HSE06@PBE run on Mo4S7Se [P3m1], at 4 gigapascals finished: computed smallest direct gap = 2.035 eV
PBE+D3 run on fcc gold finished: volume = 17 Å³ per atom [experiment: volume = 16.88 Å³/atom (293 K, diffraction)]